DFT results

Formula; Space group; System; Theory; Remark; Result; experiment
(150)-oriented Y3RuSe2 surface; Immm; -; r2SCAN meta-GGA; -; E_vac − EF 3.16 eV; -
Mg2PtAuSnSb; R3m; -; DFT (PBEsol); -; formation enthalpy -0.58 eV per atom; -
(212)-oriented Ta3Ru surface; P4/mmm; -; r2SCAN meta-GGA; -; γ_surf 3.10 J/m²; -
(10-11)-oriented Cs2Rb3KTa2O8 surface; R3; -; r2SCAN meta-GGA; perhaps lowered by a distortion; γ_surf 0.27 J/m²; -
K2Hf3O6(O2); P21/m; -; r²SCAN0; -; volume per atom 14.7 A^3/atom; -
Na2CuTiO4; P-1; -; r²SCANh; -; formation enthalpy -2.18 eV per atom; -
Ba2TaMoO6; P4/mmm; -; r2SCAN meta-GGA; -; volume per atom 13.7 A^3/atom; -
Be2B2O5; P21; temperature: 300; HSE06 hybrid DFT; -; "largest principal value of the lattice thermal conductivity tensor at 300 K (HSE06, phonon BTE) 104.19 W/m-K; directionally averaged lattice thermal conductivity κL of the isotopically pure crystal at 300 K from the HSE06 phonon BTE 78.93 W/m-K; HSE06-BTE ratio of four-phonon to total scattering for heat-conducting modes at T = 300 K 2.1 %; κ-weighted median phonon MFP (HSE06, BTE, 300 K) 153.0 nm; κL along a at 300 K (HSE06, BTE) 65.74 W/m-K; lattice thermal conductivity along the b axis at 300 K from the Boltzmann transport equation with HSE06 104.19 W/m-K"; -
Heusler LiNi2Sn; -; spin-orbit: if heavy; the Boltzmann equation for a metal (on r²SCAN's electron-phonon coupling, with PBEsol's spin-orbit correction); -; "resistivity due to electron-phonon scattering at 300 K 9.57 micro-ohm cm; phonon-limited resistivity at 300 K along the most conductive direction (r2SCAN, with any spin-orbit correction) 9.57 micro-ohm cm; maximum-to-minimum directional resistivity ratio from r2SCAN with any spin-orbit coupling correction 1.00; electronic mean free path ℓ at T = 300 K from r²SCAN, with any spin–orbit coupling correction included 10.7 nm; electron transport relaxation time τtr at 300 K (Drude model, r2SCAN, incl. any SOC correction) 12.4 fs; r2SCAN square-wire resistivity ρ (w = 8 nm, T = 300 K, any SOC correction included) 21.4 micro-ohm cm"; -
ErGa3; Pm-3m; (111) surface; r2SCAN meta-GGA; -; E_vac − EF 4.11 eV; -
InCl; P-43m; -; r2SCAN meta-GGA; -; volume per atom 33.1 A^3/atom; InCl (P213): volume = 29.56 Å³/atom (diffraction)
Bi2SeS2; R3m; -; r²SCAN's bands fitted to HSE06's (with spin-orbit coupling); -; Eg used (HSE06+SOC) 0.39 eV; -
IrGaSi; Cmce; -; HSE06 hybrid DFT; -; calculated smallest direct gap 0.43 eV; -
CaY6SbS7; F-43m; -; r2SCAN meta-GGA; -; "modulus of rigidity (G) 49 GPa; elastic modulus 122 GPa"; -
(021)-oriented Co3AlSi5 surface; Imm2; spin-unpolarized; r2SCAN meta-GGA; -; γ_surf 1.86 J/m²; -
CdBe4Se5; I-4m2; temperature: 300; r²SCAN+rVV10; -; "lattice contribution to the thermal conductivity at 300 K, maximized over direction (Boltzmann equation, r2SCAN functional) 17.34 W/m-K; average LTC at 300 K excluding isotope scattering, from r2SCAN Boltzmann transport calculations 15.14 W/m-K; proportion of heat-carrying phonon scattering due to four-phonon interactions in an r2SCAN BTE calculation at 300 K 10.9 %; r2SCAN BTE mean free path Λ50 at 50% thermal conductivity accumulation at 300 K 43.8 nm; r2SCAN phonon thermal conductivity in the a direction at 300 K from Boltzmann transport theory 17.34 W/m-K; component of the lattice thermal conductivity tensor along b at 300 K (DFT-r2SCAN, BTE) 17.34 W/m-K"; -